DFT results

* Ag2CuSbTe4 (I-42m): DFT-r2SCAN volume 31.3 Å^3/atom
* manganese cobalt germanide (MnCo3Ge2) (P-3m1): DFT-r2SCAN volume 11.7 Å^3/atom
* Ba8BrP5 (I-4): r2SCAN+rVV10 volume 33.4 Å^3/atom
* calcium copper oxide (CaCu2O2) (P4_12_12): DFT-r2SCAN volume 14.0 Å^3/atom
* lanthanum gold oxide (La3AuO) (Pnma): DFT-r2SCAN volume 25.5 Å^3/atom
* rubidium tin oxide (Rb2Sn2O3) (R-3m): DFT-HSE06 volume 23.7 Å^3/atom [measured: volume = 23.07 Å³/atom (diffraction)]
* Bi2OSe2 (P4/nmm): vdW-DF-cx volume 23.8 Å^3/atom
* Y5Ru2O12 (C2/m): DFT-r2SCAN volume 13.1 Å^3/atom
* LiSc4Al3 intermetallic (R-3m): DFT-r2SCAN volume 19.6 Å^3/atom
* silver tin diselenide (R-3m): r2SCAN+rVV10 volume 22.7 Å^3/atom
* LiSc5Cd6 intermetallic (Immm): DFT-r2SCAN volume 21.3 Å^3/atom
* potassium copper zinc telluride (KCuZnTe2) (I-4m2): DFT-HSE06 volume 27.9 Å^3/atom
* lanthanum beryllate (C2/c): DFT-HSE06 volume 11.3 Å^3/atom
* Bi4Te2Se (R-3m): DFT (LDA) volume 31.5 Å^3/atom
* Sc2Mo (P4/nmm): DFT-PBEsol volume 20.4 Å^3/atom
* Sc6Co5 intermetallic (Immm): DFT-r2SCAN volume 16.6 Å^3/atom